First-principles data

Compound & Symmetry & System & Theory & Remark & Electron effective mass [m_e] & experimental value \\
\hline
AuBr & P42/ncm & sheet, 2 layers & DFT-LDA & - & 0.95 & - \\
CdI2-type germanium diiodide & P-3m1 & - & DFT-LDA & - & 0.27 & - \\
scandium aluminate (ScAlO$_{3}$) & R3c & - & PW91 & doubtful & 2.66 & - \\
Cd8Se3STe4 & P3m1 & - & DFT (PBEsol) & doubtful: the gap is so narrow that the bands may be inverted & 0.05 & - \\
BiSb$_{3}$S$_{4}$Br$_{4}$ & Pm & - & PBE+D4 & - & 0.37 & - \\
CdGa2S4 & C2 & - & WC & - & 0.21 & CdGa2S4 (I-4): electron mass 0.21 m_e (single crystal, along c, 10 K, analysis of measured exciton spectra) \\
ordered Sr$_{0.5}$Ca$_{0.5}$CO$_{3}$ & Pmc2$_{1}$ & - & DFT (PBEsol) & - & 1.04 & - \\
GaScAl$_{2}$O$_{6}$ & R3 & - & DFT (PBE) & - & 0.44 & - \\
ordered Hf$_{0.75}$Zr$_{0.25}$Se$_{2}$ & - & free-standing 2D crystal & GLLB-SC & doubtful: the result may have an error that comes from the set-up or the analysis & 0.41 & - \\
SnGeS3Se & C2/m & - & DFT (PBE) & doubtful: the gap is so narrow that the bands may be inverted & 0.57 & - \\
Na$_{2}$LiAg$_{2}$F$_{5}$ & Imm2 & - & vdW-DF & - & 0.54 & - \\
ordered LiGa$_{0.5}$Al$_{0.5}$O$_{2}$ & C2/m & - & DFT-LDA & - & 0.46 & - \\